MACE-MPA-0 (machine-learned potential) run on rhombohedral Bi3Sb3WO12 in R3 finished: bulk modulus B = 31 GPa
PBEsol run on PbHg4Te5 in Imm2 finished: calculated lowest direct bandgap = 0.655 eV
WC run on L12 CrNi3, +2% uniaxial strain along [001], other dimensions held finished: net magnetization = 0.55 μ_B/atom
r2SCAN run on NiAs-type IrSn finished: volume = 19.4 Å³ per atom; vs lab value: volume 19.05 Å³/atom (diffraction)
LDA run on tetragonal PtAu4 in I4/m finished: volume = 16.2 Å³ per atom
r²SCAN+rVV10 run on rhombohedral Sr3Ca3GeS8 in R-3m finished: harmonic mean of the directional hole effective masses = 0.594 m0
PBEsol run on V2CrMoPt8 in Fmmm (remark: not the ground state) finished: E_f = -0.44 eV per atom
HSE06 run on trigonal Mg3Hg3S4Te2 in P3m1 finished: E_f = -0.72 eV per atom